DFT results

Crystal, Symmetry, System, Method, Remark, Result, experimental value
Cu₂Ga₂Te₃Se, C2, "(111̄)-oriented surface, CuTe termination above GaTe, from the bulk band edges", HSE, -, ionisation energy 5.21 eV, -
diamond cubic Si, -, Al on a lattice site next to C at an interstitial site (Al_Si–Cᵢ), HSE, Al_Si–C_i can rearrange into a lower defect, total magnetization for charge state q = 0 1 μB; total magnetization for charge state q = -1 0 μB, -
CaCuF₄, I4/mcm, "(100)-oriented surface, 2 F termination above CaCu, from the bulk band edges", r²SCAN, -, CBM depth below vacuum 5.63 eV, -
Zr₂AsTe₂, R3̄m, -, r²SCAN+rVV10, -, ΔHf -1.19 eV/atom, -
MgCdGe2As4, I-4, "(101) surface, ending in half a plane of As over Cd, from the bulk band edges", HSE, -, ionisation energy 4.88 eV, -
Ga4SbAs3, P-43m, "(210) surface, ending in half a plane of Ga over Ga and 2 As", r²SCAN+rVV10, -, electron work function 4.23 eV, -
hexagonal La2O3, P-3m1, N on O's site next to a vacancy of La, r²SCAN, N_O–v_La(+4) may not be converged, metastable (+4/+3) thermodynamic transition level above the valence band edge 1.05 eV, -
Mo(S₀.₈₈₅₅Se₀.₁₁₄₅)₂, R3m, random mixed crystal, HSE, -, computed Eg 1.44 eV, -
InGaZnO₄, P2/m, "Mg-on-Zn substitution next to a Ga monovacancy (Mg_Zn–V_Ga), alloy with ordered site occupancy", r²SCAN, -, metastable (-1/-2) thermodynamic transition level above the valence band edge 0.57 eV; metastable (-2/-3) thermodynamic transition level above the valence band edge 0.97 eV, -
beta-NaFeO2-type MgSiN₂, -, N self-interstitial (Nᵢ), r²SCAN with HSE06 band edges, -, zero-phonon line energy E_ZPL for capture of an electron by the defect with charge 0 3.02 eV; Franck-Condon shift dFC for capture of an electron by a center of charge 0 0.94 eV; mean energy of the phonons coupled to electron capture by a center of charge 0 100 meV; lower bound on the HR factor for electron capture at charge 0 9.4; classical electron capture barrier ΔEb (initial charge 0) 1.16 eV; peak emission energy Eem for electron capture at charge 0 (if radiative) 2.08 eV, -
olivine-type Mg₂SiSe₄, -, "F-on-Se substitution (F_Se), multiplicity 4, Wyckoff letter c, fractional position 0.41, 0.25, 0.26", r²SCAN with HSE06 band edges, -, zero-phonon line for hole capture in charge state -1 1.74 eV; reorganisation energy λ for hole capture by a centre of charge -1 0.71 eV; average phonon energy for hole capture in charge state -1 34 meV; lower limit of the Huang-Rhys parameter for hole capture at q = -1 21.2; classical barrier ΔEb for non-radiative hole capture in the -1 charge state 0.37 eV; peak emission energy Eem for hole capture at charge -1 (if radiative) 1.02 eV, -
rutile GeO₂, P4₂/mnm, As-on-Ge substitution next to a Ga-on-Ge substitution (As_Ge–Ga_Ge), HSE, at or just beyond a band edge in HSE06, (0/-2) thermodynamic transition level above the valence band edge 4.00 eV; (0/-2) thermodynamic transition level below the conduction band edge -0.27 eV, -
corundum (Al₂O₃), -, C-on-Al substitution next to a F-on-O substitution (C_Al–F_O), HSE, C_Al–F_O(-3) has rearranged away from the named sites; C_Al–F_O can rearrange into a lower defect; the host may rearrange around C_Al(-3), Eb for (C_Al–F_O)⁻³ from C_Al⁻³ + F_O⁰ (positive = bound) 5.18 eV, -
tetragonal Pt₂Si, -, P as a dilute alloying solute, r²SCAN, it replaces Si; with a chemical potential of -1.88 eV for the replaced atom, solution energy E_sol (elemental solute reference) -0.47 eV, -
Ruddlesden-Popper Ba₂ZrS₄, -, vanadium-on-Zr substitution, HSE, "The perfect crystal gains by a distortion that a defect or a carrier set off in another calculation, so it is probably unstable at 0 K, and these numbers are for the undistorted form", (+1/0) thermodynamic transition level above the valence band edge 0.21 eV; (+1/0) thermodynamic transition level below the conduction band edge 1.15 eV; (0/-1) thermodynamic transition level above the valence band edge 0.67 eV; (0/-1) thermodynamic transition level below the conduction band edge 0.68 eV, -
CaSnF6, Fm-3m, "(100) surface, ending in F over CaSnF4", r²SCAN, -, surface energy 0.35 J m-2, -
ZnS polytype 54R, -, "S_Zn–Zn_S double antisite, charge: 0", r²SCAN, -, formation energy of a close antisite pair 7.08 eV, -
Eu2Co12P7, P-6, "(11-20) surface, ending in Co over Eu2P", r²SCAN, -, electron work function 2.85 eV, -
CaTi2O5, Pbam, "interstitial H, in the growth that favours it most", r²SCAN with HSE06 band edges, -, formation energy ΔEf with the Fermi level at the center of the bandgap 0.21 eV, -
B2 MnRh, -, "(110)-oriented surface, MnRh termination above MnRh", r²SCAN, -, surface energy 1.95 J m-2, -
BaPdWO₆, P312, "(112̄2)-oriented surface, half a plane of O termination above O, half a plane of O and BaPdW", r²SCAN, -, vertical relaxation of surface oxygen (negative towards the centre of the slab) 0.00 Å, -
In₇GaP₈, F4̄3m, self-localized hole, r²SCAN+rVV10, no self-trapped carrier was found, stabilisation energy of the self-trapped state 0.00 eV, -
ZrGe₀.₃₅Si₀.₆₅O₄, I4₁/a, random mixed crystal, HSE, -, computed fundamental gap including spin–orbit effects 5.96 eV, -
Y₃ScO₆, Cmc2₁, "F-on-O substitution (F_O), 8b (0.16 0.01 0.27), allowed μi giving the lowest defect E_form", r²SCAN with HSE06 band edges, further charges may be stable, formation energy ΔEf with the Fermi level at the center of the bandgap -1.65 eV, -
Ca3Al2N4, C2/c, "neutral Al vacancy, Al-rich", r²SCAN, -, defect formation energy (no ionic relaxation) 8.57 eV; change in net magnetic moment 3 μB, -
KTb₂CuS₄, Cmcm, "(001)-oriented surface, half a plane of KCuS termination above S", r²SCAN, -, surface energy 0.57 J m-2, -
ZnSnP14, Pnma, -, r²SCAN, -, computed Eg 1.43 eV, band gap 1.6 eV
ferroelectric orthorhombic HfO₂, -, Sc-on-Hf substitution next to a Ti-on-Hf substitution (Sc_Hf–Ti_Hf), r²SCAN, -, Eb for (Sc_Hf–Ti_Hf)⁰ from Sc_Hf⁰ + Ti_Hf⁰ (positive = bound) 0.09 eV; Eb for (Sc_Hf–Ti_Hf)⁻¹ from Sc_Hf⁻¹ + Ti_Hf⁰ (positive = bound) 0.09 eV; Eb for (Sc_Hf–Ti_Hf)⁻² from Sc_Hf⁻¹ + Ti_Hf⁻¹ (positive = bound) -0.12 eV; Eb for (Sc_Hf–Ti_Hf)⁻³ from Sc_Hf⁻¹ + Ti_Hf⁻² (positive = bound) -0.32 eV, -
SrNiC2, Amm2, "(102) surface, ending in 2 C over Sr", r²SCAN, -, electron work function 2.54 eV, -
Cu2HgSiSe3S, Pmn21, random alloy, r²SCAN, -, ΔHf -0.38 eV/atom, -
Bi2MnSe4, C2/m, "(101) surface, ending in Se over Se and Se, from the bulk band edges", r²SCAN+rVV10, -, ionisation energy 5.26 eV, -
Cs₃B₆H₁₂Se₄Br, P6₃mc, "(112̄0)-oriented surface, Cs termination above 2 H and B₂H₂Se, from the bulk band edges", HSE, -, CBM depth below vacuum -0.18 eV, -